formula; symmetry; case; functional; incompressibility [GPa]; lab value
tetragonal SnSiO4; I4_1/amd, #141; -; r²SCAN; 225; -
orthorhombic CeCoRuAs2; Cmme, #67; -; r²SCAN; 110; -
hexagonal Tm3Lu3AuBi2; P-62m, #189; -; r²SCAN; 67; -
cubic PN2; Pa-3, #205; -; GGA-PBE; 173; -
VW2ReB4; Pmm2; -; r²SCAN; 348; -
trigonal TlY2O3Cl3; P-3m1, #164; -; r2SCAN+rVV10; 42; -
TaOsB; P-62m; -; GGA-PBE; 312; -
orthorhombic Lu2O3; Pbcn, #60; -; GGA-PBE; 157; Lu2O3 (Ia-3): bulk modulus = 139 GPa (293 K)
LuSbO4; P2/c; -; r²SCAN; 137; -
cubic K2TlBi; Fm-3m, #225; -; r2SCAN+rVV10; 20; -
Th7C3O2; Immm; -; r²SCAN; 86; -
BaAlO(BO3); P3; -; r²SCAN; 55; -
trigonal BaCaAu2Ge2; P-3m1, #164; spin-restricted; r²SCAN; 62; -
YCd2; I4/mmm; -; r²SCAN; 60; -
hexagonal YMg2Be3Si3; P-6m2, #187; -; r²SCAN; 78; -
cubic Fr2BeOs(CN)6; Fm-3m, #225; -; r2SCAN+rVV10; 74; -
cubic LiRuGa2; Fm-3m, #225; -; r²SCAN; 132; -
TiWFe2B2; P-62m; -; r²SCAN; 250; -
Eu2GaGe3; P-3m1; -; r²SCAN; 56; -
orthorhombic KCoO2; Cmcm, #63; -; r2SCAN+rVV10; 44; -
tetragonal InTe; -; -; r2SCAN+rVV10; 25; bulk modulus = 28.7 GPa (high-pressure diffraction)
tetragonal LaAgAu; I4mm, #107; -; r²SCAN; 70; -
PbMgO3; R3c; -; r²SCAN; 135; -
cubic CuBe2; Fd-3m, #227; -; r²SCAN; 146; -